Computed values

Within AM05, Ag2In5 (space group C2/m, monoclinic) is found to have an E_form of 0.02 eV per atom. Within r2SCAN+rVV10, Cr2PdTe6 (space group P-31m) (-0.5% uniaxial strain along [11-20]) is found to have a cell volume per atom of 25.9 Å³ per atom. Within DFT (PBEsol), B2PAs (space group I-42d) (+0.8% uniaxial strain along [001]) is found to have an electron effective mass of 0.30 m₀. Within WC, AlB2-type CrB2 ((0001) plane strained biaxially by +2%) is found to have an electronic DOS in a window of about ±0.2 eV centered on the Fermi energy of 0.860 states/eV per atom, an avg. Fermi velocity v_F of 2.681 10⁵ m/s, a spin polarization around the Fermi energy of 60.71 % and a highest spin magnetic moment among all atomic sites of 0.728 μ_B. As measured, CrB2 (P6/mmm) has an ordered moment of 0.5 μB (for Cr, in a cycloidal order, by neutron scattering, on a very thin sample).